Simulation summary

* TaSbO5 (#47): MACE-MPA-0+D3(BJ) (machine-learned potential) (remark: without LO-TO splitting) highest-frequency Γ mode without LO–TO splitting 912 cm⁻¹
* bromellite (BeO), (0001) plane strained biaxially by +1%: Tersoff (force field) strain-induced change in total energy 2.476 meV/atom, average of the two in-plane principal stresses (tension taken as positive) 5.258 GPa
* chalcopyrite ZnSnAs2: SevenNet-l3i5 (machine-learned potential) volume 26.4 Å3/atom; vs expt.: volume 25.04 Å³/atom (diffraction)
* ordered Mg0.375Zn0.625O (#156), (11-20) plane strained biaxially by -1%: PBE+D3(BJ) directionally averaged hole effective mass (harmonic mean) 0.871 m0
* Ge3HfO8 (#71): PBE0@PBE computed bandgap 4.12 eV
* cubic perovskite LaAlO3: PBEsol+D3 volume 10.7 Å3/atom; vs expt.: volume 11.08 Å³/atom (diffraction)
* hcp Ag (#194): r2SCAN volume 17.4 Å3/atom; vs expt.: volume 17.81 Å³/atom (diffraction)
* In2NAs (#160): PW91 electronic density of states near the Fermi level (within about 0.2 eV) 0.197 states/eV per atom
* Ti3NiSi4 (#6): PBEsol volume 13.7 Å3/atom
* reidite (ZrSiO4) (I41/a), +1% biaxial strain in the (001) plane, other dimensions held: rigid-ion Morse (force field) strain-induced change in total energy 4.370 meV/atom, average of the two in-plane principal stresses (tension taken as positive) 6.860 GPa
* ordered Ga0.5Al0.5N (#156), (0001) plane strained biaxially by +1.5%: GLLB-SC average electron effective mass 0.26 m0
* YFe5 (#191), -3% (0001) biaxial strain, out-of-plane dimension fixed: PBEsol electronic density of states near the Fermi level (within about 0.2 eV) 0.881 states/eV per atom, spin polarization P close to the Fermi level -2.30 %, maximum local spin moment 1.855 Bohr magnetons, average of the two in-plane principal stresses (tension taken as positive) -12.30 GPa